Calculated properties

At the r2SCAN level, InGaN2 in P-4m2 (-2% biaxial strain in the (100) plane) shows an elastic strain energy of 11.32 meV atom⁻¹ and an average in-plane stress (tensile positive) of -6.694 GPa.
At the MACE-MPA-0+D3(BJ) (machine-learned potential) level, 1T-HfS2 in P-3m1 (+3% uniaxial strain along [1-100], other dimensions held) shows an elastic strain energy of 8.939 meV atom⁻¹ and a σ (uniaxial, tension positive) of 4.279 GPa.
According to r2SCAN, V2AlC MAX phase has a ρph(300 K) in the ab plane of 13.96 μΩ cm, a ρc (phonon-limited, 300 K) of 62.49 μΩ cm, an electron-phonon coupling constant λ of 0.372 and an electron mean free path λ (300 K) of 6.873 nm. Experiment gives it a resistivity of 25 μΩ cm (211 MAX phase, 300 K).
At the PBEsol level, Ag2CdSiSe4 in #31 shows a bulk modulus of 55 GPa.
According to WC, Ag2SrGeCl6 in #146 has a theoretical band gap Eg of 2.82 eV.
At the optPBE-vdW level, the Ti-Zn compound Ti2Zn in #189 shows a formation enthalpy of 0.00 eV per atom.
According to r2SCAN, La2P in Pnnm has a density of states within about 0.2 eV of the Fermi energy of 1.235 states/eV per atom, a G_Hill of 16.11 GPa, a Hill-averaged Young's modulus of 41.54 GPa, a Hill-averaged Poisson ratio of 0.289, an aggregate compressional wave velocity VP of 3.267 km s⁻¹ and a transverse sound velocity vt of the polycrystalline aggregate of 1.779 km s⁻¹.
At the PBEsol level, HfTa2VC3 (hafnium tantalum vanadium carbide) in #160 shows a bulk modulus of 245 GPa.
At the HSE06 level, the Ti-Ir-Co-Al compound TiIrCoAl in #216 (at 8 gigapascals) shows an atomic volume of 13.1 Å³ per atom.
According to rMS-RPBEl, delafossite AgInO2 in R-3m (-1.2% uniaxial strain along [1-100]) has an elastic strain energy of 0.785 meV atom⁻¹ and a σ (uniaxial, tension positive) of -1.658 GPa.
At the PBEsol level, TiWNiAl in F-43m shows a formation enthalpy of -0.05 eV per atom.
According to PET-OMat-S (machine-learned potential), ZnNiP in F-43m has a bulk modulus of 115 GPa.
At the PET-OMat-S (machine-learned potential) level, Zr2Ti2GeSi in #99 (biaxially strained by +1% in the (001) plane) (remark: without LO-TO splitting) shows a maximum zone-center phonon frequency (no LO-TO splitting) of 325 cm^-1.
At the HSE06 level, ScAlTa2O8 in Cmmm shows a unit-cell edge length a of 6.466 angstrom, a b-axis lattice constant of 6.717 angstrom, a unit-cell parameter c of 6.119 angstrom, a mass per unit volume of 7.021 g/cm³ and a mean NN distance of 1.957 angstrom.
At the PBEsol level, cubic perovskite RbZnF3 shows an atomic volume of 13.8 Å³ per atom. Experiment gives RbZnF3 (P63/mmc) a volume of 14.50 Å³/atom (diffraction).
According to r2SCAN, the Zr-Zn-Sn compound Zr2Zn2Sn in #65 has a mass per unit volume of 7.617 g/cm³, a mean NN distance of 2.680 angstrom, a unit-cell edge length a of 4.296 angstrom, a b-axis lattice constant of 13.39 angstrom, a unit-cell parameter c of 3.273 angstrom and a mean bond length between the Zr site and its 13 nearest neighbours of 3.061 angstrom.
At the HSE06 level, Sn5S4Se in I4/mmm (remark: doubtful: the gap is so narrow that the bands may be crossed or inverted) shows a theoretical band gap Eg of 0.04 eV. Experiment gives SnS0.8Se0.2 (alloy, orthorhombic, Pnma) a smallest direct gap of 1.2 eV (film, UV-Vis transmission).
According to SG4, the Nb-V-Zn compound Nb6VZn in #139 has a density of states within about 0.2 eV of the Fermi energy of 1.211 states/eV per atom.
According to r2SCAN, Ba2SrO3 (barium strontium oxide) in #63 (at 3 gigapascals) (remark: without LO-TO splitting) has a maximum zone-center phonon frequency (no LO-TO splitting) of 467 cm^-1.
According to PBEsol, the W-Mo-Ru compound WMoRu2 in #47 has an atomic volume of 14.5 Å³ per atom.
At the r2SCAN level, Ge2PtS2Te in #156 (remark: without LO-TO splitting) shows a maximum zone-center phonon frequency (no LO-TO splitting) of 228 cm^-1.
According to r2SCAN, LuScCu2O2S2 in P4mm has a theoretical band gap Eg of 1.82 eV.
At the PET-OMAD-S (machine-learned potential) level, Cu2HgBr3I in #1 shows a G_Hill of 7.43 GPa, a Hill-averaged Young's modulus of 19.62 GPa, a Hill-averaged Poisson ratio of 0.321, an aggregate compressional wave velocity VP of 2.196 km s⁻¹, a transverse sound velocity vt of the polycrystalline aggregate of 1.128 km s⁻¹ and a θD from elastic constants of 123.5 K.
According to PBEsol, Mg2Cd2ZnTe5 (magnesium cadmium zinc telluride) in #160 (applied [0001]–[1-100] shear of +2.25%) has an elastic strain energy of 0.599 meV atom⁻¹ and a σ_shear of 0.261 GPa.
At the r2SCAN level, the Sr-Zn-Al compound Sr2ZnAl6 in #12 shows a mean bond length between the Sr site and its 17 nearest neighbours of 3.482 angstrom.
At the HSE12s level, Ti2PSe2 in #12 shows a density of states within about 0.4 eV of the Fermi energy of 0.305 states/eV per atom.
At the PET-OMat-S (machine-learned potential) level, the Co-Ni-Ga compound CoNi2Ga in #123 shows a lowest Γ-point phonon frequency excluding acoustic modes (imaginary reported as negative) of 159.9 cm^-1.
At the MACE-MPA-0 (machine-learned potential) level, TaAlB4 in P6/mmm shows a formation enthalpy of -0.36 eV per atom.
According to PET-MAD-S 1.6+D3(BJ) (machine-learned potential), InAlSb2 (indium aluminum antimonide) in #115 (+1.6% biaxial strain parallel to (001), zero out-of-plane strain) has an elastic strain energy of 5.310 meV atom⁻¹ and an average in-plane stress (tensile positive) of 1.633 GPa.
At the rMS-RPBEl level, Cs2SeF2Br4 in I4/mmm shows an orientationally averaged effective hole mass (harmonic average) of 2.668 m₀.
At the r2SCAN level, Mg2Pt6B (magnesium platinum boride) in #225 shows a formation enthalpy of -0.70 eV per atom.
According to r2SCAN+D4, CaCd2ZnTe4 in R3m has an orientationally averaged effective hole mass (harmonic average) of 0.439 m₀.